First-principles data

crystal	symmetry	system	measured	functional	remark	result
GeSiSnTe₆	No. 9	-	-	PBE	-	hole conductivity effective mass (directional harmonic mean) 0.396 m0
AgCl	Pm-3m	-	AgCl (Fm-3m): volume 21.33 Å³/atom (diffraction)	PBEsol	-	mean atomic volume 18.2 Å³/atom
Li2InSb	P4/mmm	+0.8% biaxial strain in the (001) plane	-	PBE+D3(BJ)	-	computed bandgap energy 0.00 eV
CdSnO2	P4mm	on the lattice of MgSnO2	-	PBEsol+D3(BJ)	-	computed bandgap energy 0.25 eV
gallium(III) antimonide (GaSb)	-	uniaxial [001] strain of +0.8%	-	PBE+D3	-	E(ε) − E(0) 0.283 meV per atom; σ (uniaxial, tension positive) 0.426 GPa
NbO₆Pb₂Zr	No. 225	-	-	MACE-MPA-0 (machine-learned potential)	-	lowest zone-center optical phonon frequency (negative if imaginary) -132.6 cm⁻¹
SnSi3Ge4	Pmm2	+2% biaxial strain in the (001) plane	-	PBE	-	unit-cell edge length a 4.145 Å; cell parameter along the b axis 8.309 Å; length of lattice vector c 5.660 Å; calculated density 4.204 g/cm^3; mean nearest-neighbor separation 2.477 Å; distance from tin to the closest atom in its first coordination shell 2.628 Å
lonsdaleite (C)	P63/mmc	-	C (diamond, Fd-3m): bulk modulus 443 GPa (polycrystal, CVD diamond)	PET-MAD-S 1.6 (machine-learned potential)	-	B_0 401 GPa
Mo₂STe₃	-	2D form, in-plane ε_xx = ε_yy = +2.4%	-	r2SCAN+SOC	-	E(ε) − E(0) 14.18 meV per atom; average in-plane stress (tensile positive) 2.622 N/m
1T-nickel ditelluride	-	-	-	PBE+D3(BJ)	without LO-TO splitting	highest phonon wavenumber at q = 0 (without LO–TO splitting) 223 cm⁻¹
AgGa₂Ti	No. 225	-	-	PBE	-	formation energy per atom -0.07 eV atom⁻¹
Li2AgSb	Cmcm	-	-	PET-MAD-S 1.6 (machine-learned potential)	-	lowest zone-center optical phonon frequency (negative if imaginary) 44.49 cm⁻¹
Ge₂HfN₄	No. 6	(010) in-plane biaxial strain of +1.5%	-	PBEsol	-	average in-plane normal stress (+ tensile, − compressive) 4.631 GPa
Te₅Tl₂	No. 87	-	-	PBE	doubtful	ε_s 35.0
Cd2Zn3S4Se	R3m	-3.6% biaxial strain in the (0001) plane	-	Stillinger-Weber (force field)	-	E(ε) − E(0) 25.51 meV per atom; average in-plane normal stress (+ tensile, − compressive) -5.092 GPa
GaIn₃Se₄	-	2D form, uniaxially strained in-plane by +4.8%, normal to a shortest lattice vector	-	HSE06@PBE	-	computed bandgap energy 1.72 eV
Pt₂SSe₃	No. 2	-	-	optB88-vdW	doubtful: it relaxed to a cell whose proportions differ from the given one's by over 8%	formation energy per atom -0.41 eV atom⁻¹
InMo₄S₈	No. 216	-	-	PBEsol	-	maximum local spin moment 0.137 Bohr magnetons
IrO₆Pb₂Sr	No. 225	at a pressure of 3 GPa	-	LDA	-	mean atomic volume 14.2 Å³/atom
N₅TaV₄	No. 166	at a pressure of 8 GPa	-	rSCAN	-	computed bandgap energy 0.00 eV
rhombohedral aluminium carbide	-	-	formation enthalpy -0.309 eV/atom (298 K)	PET-MAD-S 1.6 (machine-learned potential)	-	formation energy per atom -0.24 eV atom⁻¹
GaInSb₂	No. 8	-	-	PET-OMAD-S (machine-learned potential)	-	formation energy per atom -0.09 eV atom⁻¹
HgSe₂Te₄Zn₅	No. 156	-	-	HSE06	-	computed minimum vertical band gap 0.522 eV
BaGePt	No. 187	at the lattice parameters of BaPtSb	-	PBE	-	computed bandgap energy 0.00 eV
magnesium zirconium trioxide (MgZrO₃)	No. 99	-	-	PBE+D3(BJ)	-	mean atomic volume 14.3 Å³/atom
CoLa₂O₆Ti	No. 225	-	-	PBEsol	doubtful	mean atomic volume 11.4 Å³/atom
Pb2ZrSnO6	P4mm	-	-	SevenNet-l3i5 (machine-learned potential)	-	lowest zone-center optical phonon frequency (negative if imaginary) -73.47 cm⁻¹
GaIn₃NSb₃	No. 38	-	-	PET-MAD-S 1.6 (machine-learned potential)	without LO-TO splitting	highest phonon wavenumber at q = 0 (without LO–TO splitting) 456 cm⁻¹
monoclinic tungstic oxide	No. 14	uniaxial [010] strain of +2%	-	PBEsol	-	longest W–neighbour distance in the first coordination sphere 2.043 Å; mean transverse strain ε_trans -0.246 %
Ge3Si3N8	P-6	+3% biaxial strain in the (0001) plane, other dimensions held	-	PBE+D3	doubtful	hole conductivity effective mass (directional harmonic mean) 2.736 m0
Ge₃Si₂Sn	No. 44	(001) in-plane biaxial strain of +1.2%	-	SevenNet-0 (machine-learned potential)	-	E(ε) − E(0) 1.448 meV per atom; average in-plane normal stress (+ tensile, − compressive) 0.791 GPa
GeSi₉W₅	No. 42	-	-	MACE-MPA-0 (machine-learned potential)	-	lowest zone-center optical phonon frequency (negative if imaginary) 97.83 cm⁻¹